Computed values

* PdPtAu2 in P-6m2, superlattice, 4/4 stacking: PBEsol atomic volume 15.9 Å^3/atom
* Mo2S3Se in P3m1: PET-OMat-S+D3(BJ) (machine-learned potential) atomic volume 18.0 Å^3/atom
* LiBiTe2 in I4_1/amd: AM05 atomic volume 29.8 Å^3/atom
* FePt2Ni in P4/mmm: MACE-MPA-0 (machine-learned potential) atomic volume 13.8 Å^3/atom
* 2H-CuGaO2: MACE-MPA-0 (machine-learned potential) atomic volume 11.5 Å^3/atom [expt.: CuGaO2 (R-3m): volume 11.32 Å³/atom (diffraction)]
* InGaAl2P4 in Pm, 1 + 1 superlattice: PBEsol atomic volume 21.5 Å^3/atom
* NiPd in P4/nmm, 2 + 2 superlattice: PBEsol atomic volume 12.6 Å^3/atom
* Al2AsP in P3m1, superlattice, 4/4 stacking: GFN1-xTB (tight binding) atomic volume 21.5 Å^3/atom
* CdHgZn2S2Se2 in P3m1, superlattice, 3/3 stacking: r2SCAN atomic volume 24.2 Å^3/atom
* MoWGe2Si2 in Amm2, superlattice, 1/1 stacking: LDA atomic volume 14.0 Å^3/atom
* Mo6AlIr in Pm-3, 1 + 1 superlattice: PET-MAD-S 1.6 (machine-learned potential) atomic volume 15.2 Å^3/atom
* NbWAl10 in P312, superlattice, 1/1 stacking: PET-MAD-S 1.6 (machine-learned potential) atomic volume 15.5 Å^3/atom